Calculated properties

tetragonal SrPdRuGe2(100) (#119), 4.2 Å thick film; PET-MAD-S 1.6 (machine-learned potential); surface energy 1.26 J/m²
V2PdCu (P4/mmm), neutral Cu vacancy, 32-atom cell, from the pure elements; r²SCAN+rVV10; formation energy 2.04 eV
V8Sn, (101)-oriented film, ~12 Å thick ({310} of the parent cubic lattice), outermost Sn replaced by Pb; HSE06; calculated band gap 0.00 eV
orthorhombic CaSn2S4 (#40), Bi(Sn) center (4-fold site), 12.5% Bi-doped; WC; calculated widest gap near the Fermi level 1.222 eV; calculated gap between filled and empty levels 0.000 eV
triclinic Pd4Se2Te5S (#1); r²SCAN+rVV10; density of states within about 0.4 eV of the Fermi level 0.589 states/eV per atom
hexagonal WTi2C2Si (#194), Sn(Si) center, substitution level 1/8; HSE06; density of states within about 0.4 eV of the Fermi level 0.359 states/eV per atom
Cs2TeCl4Br2 (I4/mmm); PET-OMat-S (machine-learned potential); volume 37.2 Å³ per atom
tetragonal CoCu2 (#139), Fe(Cu) center, 5.56% Fe-doped; PBEsol; density of states within about 0.4 eV of the Fermi level 0.860 states/eV per atom; spin polarisation near the Fermi level -59.88 %; net spin moment of the cell 16.5 μB; largest spin moment on one atom 2.544 μB
AgP2BiS6 (P-1), As substituting for S (site 2 of 6), 1 in 24; TM; calculated widest gap near the Fermi level 0.686 eV; calculated gap between filled and empty levels 0.439 eV [experiment: undoped AgP2BiS6 (P-1): band gap = 1.7 eV (powder, 295 K, diffuse reflectance)]
cubic RuPd7 (#225), Mo(Ru) center, substitution level 1/4; LDA (remark: doubtful); density of states within about 0.4 eV of the Fermi level 1.527 states/eV per atom
tetragonal La2Pd4Zn3In (#115); vdW-DF; density of states within about 0.4 eV of the Fermi level 0.617 states/eV per atom
tetragonal Ir3Co4Pt(110) (#99), 7.5 Å thick film; PBEsol; work function 5.32 eV
tetragonal Hf5TaFe4(101) (#123), 9.2 Å thick film; PBEsol; surface energy 2.85 J/m²
tetragonal BaTaRuAs2 (#119), Sn(As) center, substitution level 1/10; PBEsol; substitution energy 1.39 eV
tetragonal Fe3Co2Pd (#123); MACE-MPA-0 (machine-learned potential); shear modulus (Hill average) 68.70 GPa; Young's modulus (Hill average) 182.8 GPa; elastic constant C11 244.3 GPa; elastic constant C12 121.7 GPa; elastic constant C13 168.2 GPa; elastic constant C33 217.8 GPa
orthorhombic SnZnCrSe4 (#74), Pb(Sn) center, substitution level 1/4; r2SCAN; density of states within about 0.4 eV of the Fermi level 0.280 states/eV per atom; spin polarisation near the Fermi level 42.33 %; net spin moment of the cell 12.05 μB; largest spin moment on one atom 3.165 μB